Simulation summary

1. WPt2 [Immm], +3% biaxial strain in the (001) plane: PBEsol calculated band gap 0.00 eV
2. Sn3Ge [P-4m2]: HSE06 calculated band gap 0.00 eV
3. BiAs3S2Te4 [R3m, rhombohedral], keeping the BiSb3S2Te4 lattice: HSE06+D3(BJ) calculated band gap 0.61 eV
4. ordered AlP0.6Sb0.4 [R3m, rhombohedral]: r2SCAN calculated band gap 0.48 eV
5. CdSe (cadmium selenide) [Fm-3m, cubic], biaxially strained by +1% in the (001) plane: HSE06 (remark: doubtful) calculated band gap 0.49 eV; vs expt.: unstrained CdSe (α, P63mc): band gap = 1.74 eV (298 K)
6. Cs2CN2 [C2/m, monoclinic]: PBEsol calculated band gap 2.67 eV
7. AlB4N5 [I-4m2, tetragonal], at a pressure of 10 GPa: LDA calculated band gap 3.23 eV
8. ordered Sc0.5In0.5N [C2/m, monoclinic]: HSE06 calculated band gap 2.57 eV
9. ordered Hg0.2Zn0.8Te [R3m, rhombohedral]: PBEsol+D3(BJ) calculated band gap 0.31 eV
10. RhAl3 [P4/nmm, tetragonal]: rev-vdW-DF2 calculated band gap 0.00 eV
11. Ba2MgIn3 [Cm], +0.75% biaxial strain in the (001) plane: PBEsol calculated band gap 0.00 eV
12. Ga3BN2P2 [P-4m2, tetragonal]: r2SCAN calculated band gap 0.53 eV
13. AgAlSnTe4 [I-4, tetragonal]: LDA calculated band gap 0.37 eV
14. KRbZnSe2 [Ima2, orthorhombic]: r2SCAN0+SOC calculated band gap 3.99 eV
15. Cu2ScInS3Te [P1, triclinic]: r2SCAN calculated band gap 1.27 eV
16. KAg2VO4 [I-42m, tetragonal], at a pressure of 2.5 GPa: DD-r2SCANH calculated band gap 3.10 eV
17. SeO2 (selenium(IV) oxide) [P4_2/mbc, tetragonal], biaxially strained by -1% in the (001) plane: HISS calculated band gap 5.83 eV
18. SrZn2As2 [P-3m1, trigonal], keeping the SrZn2P2 lattice: HSE06@PBE calculated band gap 1.27 eV
19. Si4C3Ge [P-43m, cubic], biaxially strained by -1.5% in the (001) plane: MS-PBEl calculated band gap 0.00 eV
20. BiSeCl (bismuth selenochloride) [P6_3mc, hexagonal]: HSE06@PBE calculated band gap 1.84 eV
21. Rh2Ni3 [Immm, orthorhombic]: r2SCAN+rVV10 calculated band gap 0.00 eV
22. Hf3Pt2Au [P4/mmm, tetragonal]: r2SCAN calculated band gap 0.00 eV
23. LaSn2 [P-3m1]: vdW-DF2 calculated band gap 0.00 eV
24. CoCuAl [I4mm, tetragonal]: r2SCAN calculated band gap 0.00 eV
25. 2H-tungsten telluride: HSE06 calculated band gap 1.25 eV; vs expt.: WTe2 (6-layer polytype, Pmn21): band gap = 0.03 eV (film, doped, 2 layers, 10 K, ARPES)
26. AgGeP [R3m, rhombohedral]: HSE06 calculated band gap 1.35 eV
27. zinc-blende beryllium sulphide, +2% [110] uniaxial strain, lateral dimensions fixed: PBEsol calculated band gap 2.84 eV; vs expt.: unstrained BeS (F-43m): band gap = 5.5 eV
28. Zr2TaAuN [P4/mmm, tetragonal]: r2SCAN calculated band gap 0.00 eV
29. V3Mo3Ge2Si [P-62m, hexagonal], keeping the Ti3Mo3Ge2Si lattice: PBEsol calculated band gap 0.00 eV
30. ZnSiO3 [R3c]: MS-PBEl (remark: doubtful: the cell isn't fully relaxed) calculated band gap 3.94 eV
31. Ca4AlCo3O10 [Cm, monoclinic]: HSE06 calculated band gap 0.00 eV
32. CsTlBr2 [R-3m]: HSE06 calculated band gap 4.12 eV